compound; space group; system; functional; remark; result; experimental value
CaPd3O6; Cmmm, No. 65; temperature: 300; Boltzmann equation in r2SCAN; -; "lattice thermal conductivity (κxx + κyy + κzz)/3 at 300 K (r2SCAN, BTE) 40.46 W m-1 K-1; smallest eigenvalue of the κL tensor at 300 K (r2SCAN-BTE) 35.06 W m-1 K-1; κL,max/κL,min at 300 K (r2SCAN, BTE) 1.27; mean relative phonon linewidth at 300 K (BTE, r2SCAN) 0.60 %; relative coherence contribution to the lattice thermal conductivity at 300 K (BTE, r2SCAN) 0.52 %"; -
Be5Si2N6; Pmm2; temperature: 300; HSE06; -; κL along c at 300 K (HSE06, phonon BTE) 68.79 W m-1 K-1; -
Co4Si7P; P-43m; -; PBEsol; -; bulk resistivity at room temperature 11 μΩ·cm; -
Mg3Sb2 (trimagnesium diantimonide); P4_2/nmc, No. 137; temperature: 300; Boltzmann equation in PET-MAD, on a structure that the potential relaxed and DFT didn't; -; "relative coherence contribution to the lattice thermal conductivity at 300 K (BTE, machine-learned potential) 2.85 %; MLIP-BTE ratio of four-phonon to total scattering for heat-conducting modes at T = 300 K 10.4 %; thermal-conductivity-weighted median phonon mean free path at 300 K from the BTE with a machine-learning interatomic potential 59.0 nm; a-axis lattice thermal conductivity at 300 K (BTE, machine-learned potential) 5.27 W m-1 K-1; MLIP-BTE κl ∥ b at 300 K 5.27 W m-1 K-1; MLIP-based BTE lattice thermal conductivity along c at 300 K 2.99 W m-1 K-1"; Mg3Sb2 (P-3m1): thermal conductivity = 1.55 W/(m K) (single crystal, in the basal plane, steady state below 300 K), thermal conductivity = 1.4 W/(m K) (300 K)
ZnGaAl2; P4/mmm, No. 123; -; r2SCAN+rVV10; -; "plasma frequency for light polarized along a 11.75 eV; plasma frequency ωp along b 11.75 eV; c-axis plasma energy ħω_p 12.12 eV; largest principal plasma frequency 12.12 eV"; -
Re3Ni; Pm-3m, No. 221; -; PBEsol; -; volume per atom 14 Å³/atom; -
PaUTi; P-6m2; -; r²SCAN; -; "maximum local magnetic moment 0.84 μB; magnetic polarization J 0.00 T; Fermi-level spin polarization magnitude 0.00 %; E(lowest non-FM order) − E(FM) -39 meV per magnetic atom"; -
Y4C3; I-43d; bands: hse06, direction: fastest, kelvin: 300, field: 100, length: 50; ensemble Monte Carlo (on r2SCAN's valleys corrected by HSE06); with imaginary phonons left out; "maximum electron drift velocity 1.23 10⁷ cm/s; field strength at which the electron drift velocity rises to 90% of its maximum 85 kV/cm; electron drift velocity reduction from E_peak to 2E_peak 17 %; electron drift velocity vd at E = 100 kV/cm 1.17 10⁷ cm/s; average electron energy at 100 kV/cm 0.106 eV; average electron transit velocity for the first 50 nm traveled in a 100 kV/cm field 1.13 10⁷ cm/s"; -
Cs2KAg; P21/m; -; r²SCAN; -; "ρ 2.49 g/cm^3; cohesive energy 1.24 eV atom⁻¹; N(EF) 0.596 per eV per atom"; -
Ba8Bi7NiO24; R-3; -; r²SCAN; -; ΔHf -2.0 eV atom⁻¹; -
Sc3NbN4; Pm-3m; -; PBEsol; -; volume per atom 11 Å³/atom; -
delafossite CuCoO2; -; temperature: 300, mass of: Co, mass: 27.0; Boltzmann equation in r2SCAN+U, with Co's mass set to 27; -; "Tr(κph)/3 at T = 300 K from the phonon Boltzmann equation at the r2SCAN+U level, with one atomic species assigned a different mass 110.10 W m-1 K-1; maximum directional κ_lat at T = 300 K from the phonon BTE with r²SCAN+U force constants and an artificial mass for one element 121.88 W m-1 K-1; lattice thermal conductivity along the least conductive direction at 300 K (BTE, r2SCAN+U, atomic mass of one element modified) 86.55 W m-1 K-1; ratio of highest to lowest directional lattice thermal conductivity at 300 K from the Boltzmann transport equation with r2SCAN+U and a modified atomic mass for one element 1.41; isotopically pure κ_lat at 300 K (orientational average, phonon BTE, r²SCAN+U, mass substitution on one element) 112.39 W m-1 K-1; average frequency-normalised phonon broadening at 300 K from Boltzmann transport in r2SCAN+U with a modified mass for one element 2.22 %"; -
MgBeSe2; I-42d, No. 122; -; r2SCAN+rVV10, quasi-harmonic to first order; -; "r²SCAN orientation-averaged coefficient of linear thermal expansion at 300 K 7.0 10⁻⁶/K; mean linear CTE (300–1000 K, r2SCAN) 8.4 10⁻⁶/K; r2SCAN-calculated mean Grüneisen constant at 300 K 0.78; (∂P/∂T)_V at 300 K (r2SCAN) 1.32 MPa/K"; -
Bi4WO8Te; P-42m, No. 111; -; r²SCAN; -; magnetization M 0.0 Bohr magnetons per atom; -
Sc4Te3I2; P-3m1, No. 164; -; vdW-DF-cx; -; magnetization M 0.0 Bohr magnetons per atom; -
Ruddlesden-Popper dicalcium manganate; I4_1/acd, No. 142; -; r2SCAN+U, with HSE06's ε∞; -; static k value 22; -